Within G₀W₀@r2SCAN, ZrSeS (space group No. 156) is found to have an electron energy at the onset of rapid impact ionization from G0W0 of 4.89 eV, a theoretical G0W0 quasiparticle gap used in the ionisation rate calculation of 1.57 eV, an onset energy of fast impact ionization for holes (G0W0) of 3.6 eV and an electron lifetime τ(Ec + 15 eV) from G_0W_0 of 0.50 fs. Measurements on ZrSeS (alloy, P-3m1) find a band gap of 1.32 eV (optical absorption). Within HSE06 hybrid DFT, SnIn5Sb3Te (space group No. 1) (remark: without spin-orbit coupling) is found to have a theoretical band gap of 0.17 eV. Within Boltzmann equation in the hybrid HSE06, CsAgThS3 (space group Cmcm) (temperature: 300) is found to have an average κL at 300 K (HSE06, BTE) of 1.52 W m-1 K-1, a lowest directional lattice thermal conductivity at 300 K from the Boltzmann transport equation with HSE06 of 0.45 W m-1 K-1, a κL anisotropy (max/min) at 300 K from the HSE06 phonon BTE of 5.80, an average phonon broadening relative to mode frequency at 300 K from the BTE with the HSE06 hybrid functional of 2.74 % and a fractional contribution of the wave-like channel to κph at T = 300 K (BTE, HSE06 force constants) of 6.30 %. ZnSrAsF (space group No. 129) was studied in HSE06 with spin-orbit coupling where it matters, over all directions, where its conduction-band effective mass equals 0.25 m_e. MgHgF4 (space group P21/c) was studied in r2SCAN, harmonic, where its frequency of the lowest-lying optic mode at the Brillouin-zone centre (r²SCAN, imaginary taken as negative) equals 3 cm⁻¹, its r2SCAN maximum zone-center phonon frequency without the nonanalytic correction equals 532 cm⁻¹, its lowest wavenumber of the cell-doubling phonons calculated with r2SCAN (negative if imaginary) equals -14 cm⁻¹, its largest imaginary phonon frequency (r2SCAN, given as negative, 0 if none) equals -14 cm⁻¹ and its maximum phonon frequency (r2SCAN) equals 596 cm⁻¹. As2Te2Se (space group No. 166) (temperature: 600, carriers: holes, doping: 19) was studied in AMSET, without screening, in r2SCAN with spin-orbit coupling, where its S (AMSET, p = 10¹⁹ cm⁻³, T = 600 K) equals 424 uV/K. Within r2SCAN meta-GGA, Cu2ZnSiTe2Se2 (space group C2) (temperature: 300) is found to have a c-axis lattice thermal conductivity at 300 K from the Boltzmann transport equation with r2SCAN of 4.02 W m-1 K-1. Within r2SCAN meta-GGA, Ga3Y2 (space group No. 63) is found to have a ΔHf of -0.77 eV per atom.